Calculated properties

## Rb2AuCl (space group Cmcm)
TM results
volume per atom: 35.5 A^3/atom

## hcp aluminum
hybrid DFT (HSE06) results
volume per atom: 16.4 A^3/atom
expt.: Al (Fm-3m): volume = 16.41 Å³/atom (diffraction)

## InGa4AlNP5 (space group Cm)
DFT-LDA results
volume per atom: 18.9 A^3/atom

## LaCu2In3 (space group #191)
HSEsol results
volume per atom: 20.8 A^3/atom

## NaInS2 (space group #156)
DFT (r2SCAN) results
volume per atom: 23.2 A^3/atom
expt.: NaInS2 (R-3m): volume = 20.76 Å³/atom (diffraction)

## SnHgSe2 (space group Pmmn)
r2SCAN+rVV10 results
volume per atom: 28.1 A^3/atom

## B4PAsSb2 (space group R3m)
DFT (r2SCAN) results
volume per atom: 15.4 A^3/atom

## Ca2MgPd2 (space group #71)
hybrid DFT (HSE06) results
volume per atom: 23.1 A^3/atom